DFT-r2SCAN predicts that Ce4PaS10 [I4/m] has a volume of 23.5 Å³/atom.
r2SCAN+rVV10 predicts that BrGdMn [P-3m1] has a volume of 25.7 Å³/atom.
DFT-r2SCAN gives Sr3Nb2O8 [R-3m] a volume of 15.7 Å³/atom.
r2SCAN+rVV10 predicts that Ba(OH)I·4H<sub>2</sub>O [P-1] has a volume of 11.9 Å³/atom. In the lab, it shows a volume of 12.17 Å³/atom (203 K, diffraction).